Crystal  Symmetry  Case  Theory  Result  observed
Sr<sub>4</sub>Nb<sub>2</sub>O<sub>9</sub>  P2<sub>1</sub>/c, #14  -  DFT-HSE06  magnetization M 0.00 Bohr magnetons per atom  -
Pt3S2  P1  no spin  DFT-r2SCAN  E<sub>form</sub> -0.16 eV atom⁻¹  -
La<sub>3</sub>In<sub>5</sub>O<sub>12</sub> (110) surface  Ia-3d, #230  -  DFT-r2SCAN  surface energy per unit area 1.57 J/m2  -
magnetoplumbite-type CaAl<sub>12</sub>O<sub>19</sub>  -  -  r2SCAN+rVV10  magnetization M 0.00 Bohr magnetons per atom  -
La2Mn2O3Se2  I4/mmm  (105) surface  DFT-r2SCAN  ionization energy 3.36 eV  -
AcSiS<sub>3</sub>  P2<sub>1</sub>/c, #14  -  r2SCANh  high-frequency dielectric constant 5.13; lowest optical phonon frequency at Γ 57 cm⁻¹; highest Γ-point phonon frequency including LO–TO splitting 601 cm⁻¹  -
Zr<sub>2</sub>Se<sub>2</sub>S  R-3m, #166  -  r2SCAN+rVV10  theoretical electronic band gap 0.00 eV  -
Sb3Te2  R-3m  -  r2SCAN+rVV10  plasma frequency ω<sub>p</sub> along a 5.22 eV; b-axis plasma energy ħω_p 5.22 eV; plasma frequency along the c axis 4.59 eV; maximum plasma frequency over all directions 5.22 eV  -
Fe<sub>7</sub>Al<sub>3</sub>  R-3m, #166  -  DFT-r2SCAN  volume per atom 12.2 Å^3/atom  -
BaTi2O5  Cmcm  (131) surface  DFT-r2SCAN  surface energy per unit area 0.47 J/m2  -
CaMgS<sub>2</sub>  R-3m, #166  -  r2SCAN's bands fitted to HSE06's (with spin-orbit coupling)  bandgap of the input band structure (HSE06 with SOC) 3.78 eV  -
ThGeO4  I41/amd  -  derived from AMSET without the carriers' screening of phonons (r2SCAN's bands fitted to HSE06's, with spin-orbit coupling), and from the phonons' Boltzmann equation (r2SCAN)  dimensionless figure of merit at 900 K, optimised over electron concentration, with the phonon thermal conductivity scaled from 300 K 0.0463  -
LiAlGeTe<sub>4</sub>  I-4, #82  -  DFT-r2SCAN  magnetization M 0.00 Bohr magnetons per atom  -
InGaO<sub>2</sub>  Ima2, #46  -  DFT-r2SCAN  mass density 6.13 g/cc; energy relative to competing phases 155 meV/atom; energy of cohesion 4.27 eV atom⁻¹  -
NbAl2  Pnma  (012) surface  DFT-r2SCAN  surface energy per unit area 1.93 J/m2  -
D022 HfGa<sub>3</sub>  -  -  DFT-r2SCAN  volume per atom 16.8 Å^3/atom  volume 17.01 Å³/atom (diffraction)
Zn3WN4  Pmn21  -  r2SCAN+D4  mass density 7.48 g/cc; energy relative to competing phases -180 meV/atom  -
Fe3Si  Fm-3m  element: Fe  r2SCAN, contact part  contact contribution to the magnetic hyperfine field at the Fe site 32.3 T  -
Bi<sub>3</sub>SbSe<sub>6</sub>  R3m, #160  -  DFT-HSE06  theoretical min. direct gap 0.68 eV  -
Lu<sub>2</sub>MoO<sub>6</sub>  C2/c, #15  -  DFT-HSE06  volume per atom 12.3 Å^3/atom  -
CdZn3S4  P-43m  temperature: 300  Boltzmann equation in PET-MAD, on a structure that the potential relaxed and DFT didn't  average phonon thermal conductivity at 300 K from Boltzmann transport with an ML potential 13.83 W/(m·K); MLIP-BTE lattice thermal conductivity κ<sub>L</sub> in the best-conducting direction at 300 K 13.83 W/(m·K); lowest directional lattice thermal conductivity at 300 K from the Boltzmann transport equation with a machine-learning interatomic potential 13.83 W/(m·K); κ<sub>ph</sub> anisotropy ratio (max/min, 300 K, MLFF + BTE) 1.00; isotopically pure mean κ<sub>L</sub> at 300 K (MLIP, BTE) 14.58 W/(m·K); MLIP-BTE average phonon linewidth normalized by frequency at 300 K 1.45 %  -
BiRhO3  Pnma  -  G0W0 with spin-orbit coupling  theoretical electronic band gap 1.19 eV  band gap 1.3 eV (powder, diffuse reflectance)
NiAuSn<sub>2</sub>  P-3m1, #164  -  DFT-r2SCAN  mass density 10.48 g/cc; energy relative to competing phases -23 meV/atom; energy of cohesion 3.85 eV atom⁻¹; density of states at the Fermi level 0.47 per eV per atom  -
CuHg<sub>2</sub>AlS<sub>4</sub>  I-42m, #121  -  DFT-r2SCAN  mass density 5.88 g/cc; energy relative to competing phases 32 meV/atom; energy of cohesion 3.10 eV atom⁻¹  -
LaSbS<sub>3</sub>  P2<sub>1</sub>/c, #14  -  HSE06+D3  E<sub>form</sub> -1.38 eV atom⁻¹  -
ZnO  F-43m, #216  -  perturbation theory (r2SCAN)  ion-clamped dielectric constant passed to AMSET 4.5  -
Fe<sub>3</sub>Co<sub>4</sub> (110) surface  I4/mmm, #139  -  DFT-r2SCAN  WF 4.92 eV  -
Sr<sub>3</sub>Si<sub>6</sub>O<sub>9</sub>N<sub>4</sub>  P3, #143  -  DFT-HSE06  theoretical min. direct gap 6.12 eV; theoretical fundamental gap including spin–orbit effects 5.75 eV  -
InAl<sub>2</sub>P<sub>3</sub>  Cc, #9  -  r2SCAN+rVV10  E<sub>form</sub> -0.60 eV atom⁻¹  -
Lu<sub>6</sub>Te<sub>2</sub>S (110) surface  P2<sub>1</sub>/c, #14  -  DFT-r2SCAN  surface energy per unit area 0.94 J/m2  -
Ba₂CeAg₂S₅  C2/m  -  r2SCAN+rVV10  mass density 5.21 g/cc; energy relative to competing phases -21 meV/atom; energy of cohesion 4.75 eV atom⁻¹  -
LiZnPS<sub>4</sub>  I-4, #82  -  AMSET without the carriers' screening of phonons (r2SCAN's bands fitted to HSE06's, with spin-orbit coupling)  Fröhlich scattering fraction for holes in the impurity-free crystal at 900 K 98 %; thermoelectric power factor (PF) anisotropy ratio, best/worst axis, with hole doping optimized for the best axis (AMSET, T = 900 K) 2.1; peak thermoelectric power factor (PF) for holes along the most favorable axis calculated with AMSET at 900 K 4.7 μW/(cm K²); p-type conductivity at p = 10¹⁹ cm⁻³ and 900 K (AMSET) 2 S/cm; hole drift mobility μ computed using AMSET at a carrier density of 10¹⁹ cm⁻³ and 900 K 1 cm2/V·s  -